Computed values

ordered HgTe₀.₂₅Se₀.₂₅S₀.₅ (Cm) (lattice parameters set to Cd₄TeSeS₂ values) was studied in revPBE, where its calculated band gap equals 0.0 eV. Within r²SCAN, SrReSbBi (I4/mmm) is found to have a density of states within about 0.2 eV of the Fermi level of 0.584 states/eV per atom. ScTaCl₈ (P2) was studied in PBE+D3(BJ), where its volume equals 26 Å³ per atom. Cs₂AuGaI₆ (P4/mmm) was studied in MACE-MPA-0 (machine-learned potential), where its volume equals 42 Å³ per atom. Within MS2, ZrTi₂N₃ (I4/mmm) (-1.5% uniaxial deformation along [100]) is found to have a density of states within about 0.2 eV of the Fermi level of 0.364 states/eV per atom. Li2MnSiO4 (Fmm2) (-1% biaxial strain in the (100) plane) was studied in GGA-PBEsol, where its volume equals 10 Å³ per atom. Experiment gives unstrained Li2MnSiO4 (Pmn21) a volume of 10.52 Å³/atom (295 K, diffraction). Within GGA-PBE, ordered KAgSi₀.₅Ge₀.₅O₃ (C2) (remark: doubtful: it includes the strain energy of another functional's geometry) is found to have an energy of formation of -1.5 eV per atom. Within PET-OMat-S (machine-learned potential), SnSi5C6 (P3m1) is found to have an energy of formation of 0.0 eV per atom. Al₄ZrC₄ (P3̄m1) (-1% uniaxial deformation along [11̄00]) was studied in GGA-PBE, where its density of states within about 0.4 eV of the Fermi level equals 0.119 states/eV per atom, its energy relative to the unstrained cell equals 1.165 meV/atom and its uniaxial stress, positive in tension equals -3.002 GPa. Within DFT-LDA, Pb₄SiC₃ (P3m1) (pressurized to 2 GPa) is found to have a volume of 18 Å³ per atom. Within PET-OMat-S (machine-learned potential), MnFeNi₆ (P4/mmm) (-1.6% biaxial strain parallel to (001)) is found to have an energy relative to the unstrained cell of 4.397 meV/atom and a mean in-plane stress, positive in tension of -4.101 GPa. Within r2SCAN+SOC, a 2D sheet of platinum(IV) sulfide is found to have an ionization potential of 6.6 eV. ordered Hf₀.₅Ti₀.₅O₂ (P4̄m2) was studied in revPBE, where its volume equals 11 Å³ per atom. cubic calcium zirconium oxide (Pm3̄m) was studied in DFT-LDA (remark: doubtful), where its hole mass (harmonic mean over directions) equals 1.255 m_e. gallium(II) chloride (Pnna) (+3% biaxial (001) strain at constant perpendicular cell length) was studied in HSE06@PBE, where its calculated smallest direct gap equals 4.844 eV. ordered Sn₀.₂Ge₀.₂Si₀.₆ (R3m) was studied in GFN1-xTB (tight binding) (remark: without LO-TO splitting), where its top optical phonon equals 506 cm⁻¹. Sc2AlGaO6 (R3) was studied in DFT-LDA (remark: doubtful: it includes the strain energy of another functional's geometry), where its energy of formation equals -3.3 eV per atom. Within GGA-PBE, Ti₃PtPd₂Ge₃ (Amm2) is found to have a density of 8.931 g/cm³, a mean distance to the nearest neighbour of 2.575 Å, a lattice constant a of 3.760 Å, a lattice constant b of 11.50 Å, a lattice constant c of 6.617 Å and a mean distance from the Pt site to its 4 nearest neighbours of 2.532 Å. Within vdW-DF-C09, Ba6SiGeO10 (I-42m) (+1% biaxial strain in the (110) plane, other dimensions held) is found to have a calculated band gap of 3.2 eV. Within PET-MAD-S 1.6 (machine-learned potential), AuAg₉In₂ (Cmmm) (+1.6% uniaxial deformation along [100]) is found to have an energy relative to the unstrained cell of 0.890 meV/atom and a uniaxial stress, positive in tension of 0.927 GPa. Within GGA-PBEsol, YLuO₃ (R32) is found to have a volume of 14 Å³ per atom. Föppl-structure dilithium peroxide was studied in GGA-PBEsol, where its static permittivity equals 9. Within DFT-LDA, MgZnSe2 (Cm) (-1.2% uniaxial strain along [001]) is found to have a mean electron mass of 0.13 electron masses. Within PBE+rVV10L, VWN2 (Pmm2) (-1.6% uniaxial strain along [001]) is found to have a volume of 9 Å³ per atom. Within GFN1-xTB (tight binding), Al3P2As (P3m1) (remark: without LO-TO splitting) is found to have a top optical phonon of 414 cm⁻¹. SnSiO4 (F-43m) was studied in HSE, where its calculated band gap equals 4.8 eV. KLiNb2O6 (R3) was studied in GGA-PBEsol, where its volume equals 12 Å³ per atom. Within LAK, TaMo (R3̄m) is found to have a density of states within about 0.2 eV of the Fermi level of 0.795 states/eV per atom. Within PET-OMAD-S (machine-learned potential), ordered HgSe₀.₂₅Te₀.₇₅ (P3m1) (remark: without LO-TO splitting) is found to have a top optical phonon of 161 cm⁻¹. W₂NbCN₂ (Cm) (Cm-type order, 67% pairs of dissimilar atoms) was studied in r²SCAN, where its energy of formation equals -0.5 eV per atom. Within DFT-LDA, Al2O3 (P3121) is found to have a calculated band gap of 3.6 eV. Experiment gives Al2O3 (phase not stated) a band gap of 8.86 eV. Within RPBE, TiWO₅ (I4mm) (remark: doubtful) is found to have a hole mass (harmonic mean over directions) of 1.458 m_e.